When ordered Hg0.5Zn0.5S0.5Se0.5 (space group Pmm2) is calculated with DFT-PBE, the heat of formation is -0.43 eV atom⁻¹.
When cubic SrF2 (biaxially strained by +1.6% in the (110) plane, cell otherwise fixed) is calculated with DFT-PBE (remark: doubtful), the harmonic mean of the directional hole effective masses is 2.259 m0.
When Fe2CoNiB4 (space group Pm) (+2% equibiaxial strain in (001)) is calculated with DFT-r2SCAN (remark: doubtful), the electronic density of states near the Fermi level (within about 0.2 eV) is 0.478 states/eV per atom, the spin polarization ratio near the Fermi energy is -6.33 % and the maximum local spin moment is 1.752 μB.
We ran rVV10 on ZrS3 (space group P2_1/m) (+2% equibiaxial strain in (001)) and found that its lowest optical-branch frequency at the BZ center (negative for an imaginary mode) is 75.35 cm-1.
When MgGeZnO3 (space group P3m1) is calculated with MACE-MPA-0 (machine-learned potential) (remark: without LO-TO splitting), the maximum zone-center phonon frequency (no LO-TO splitting) is 555 cm-1.
When Cs2AgBiBr6 (space group P4/mmm) (ordering with P4/mmm symmetry, 67% of pairs unlike) is calculated with DFT-PBEsol, the V/N is 35.4 Å³/atom.
We ran DFT-r2SCAN on Sn2PbZrO6 (space group Fm-3m) and found that its effective mass of electrons is 0.28 m0.
We ran DFT-PBE on Y5Al3O12 (space group P-1) and found that its V/N is 11.5 Å³/atom.
We ran HSEsol on ordered CoGe0.25Si0.75 (space group R3) (pressure: 12 GPa) and found that its calculated electronic band gap is 0.00 eV.
When Bi2CdS4 (space group I-42d) is calculated with HSE03, the calculated electronic band gap is 1.38 eV.
When KNbSe2 (space group P63/mmc) (-1% biaxial strain in the (0001) plane) is calculated with PET-OMAD-S (machine-learned potential), the V/N is 21.8 Å³/atom. In the lab, unstrained KNbSe2 (P63/mmc) shows a volume of 22.34 Å³/atom (diffraction).
We ran DFT-PBE on Eu3FeO (space group Pm-3m) and found that its heat of formation is -0.77 eV atom⁻¹.
When ZnNi3O4 (space group R-3m) (+2% biaxial strain in the (0001) plane) is calculated with mBJ, the maximum local spin moment is 1.731 μB.
When hexagonal YAlO3 (space group P6_3/mmc) (ε_[1-100] = -2.4%, uniaxial) is calculated with HSE06@PBE, the calculated Eg^dir is 5.813 eV.
When InBAsSb (space group R3m) is calculated with PET-MAD-S 1.6 (machine-learned potential), the V/N is 23.0 Å³/atom.
We ran DFT (LDA) on Ga5AlN6 (space group P31m) (+4.5% equibiaxial strain in (0001)) and found that its calculated Eg^dir is 1.722 eV.
When SnSi3C2Ge2 (space group Pm) (at 10 GPa) is calculated with PET-OMAD-S (machine-learned potential), the V/N is 14.4 Å³/atom.
We ran MACE-MPA-0+D3(BJ) (machine-learned potential) on ordered WS1.5Se0.5 (space group P-6m2) (ordering with P-6m2 symmetry, 20% of pairs unlike) and found that its ΔE relative to the P3m1 configuration is 1.306 meV/atom.
When LaTaO4 (space group P-4m2) is calculated with DFT-r2SCAN, the calculated Eg^dir is 3.049 eV.
When ordered Mg0.5Zn0.5In2O4 (space group F-43m) is calculated with PBE0, the calculated Eg^dir is 3.723 eV.
When tsumoite (BiTe) (biaxially strained by +2.4% in the (0001) plane, cell otherwise fixed) is calculated with PBE+D3(BJ), the total energy per atom referenced to zero strain is 11.17 meV/atom and the ⟨σ∥⟩ (tension positive) is 2.107 GPa.
We ran DFT-HSE06 on antifluorite Na2O and found that its calculated electronic band gap is 3.42 eV.
When Pt2Ge (space group P6_3/mmc) (pressure: 5 GPa) is calculated with DFT-PBEsol, the electronic density of states near the Fermi level (within about 0.2 eV) is 0.590 states/eV per atom.
We ran DFT-r2SCAN on TaNb2P3 (space group C2/m) and found that its heat of formation is -0.66 eV atom⁻¹.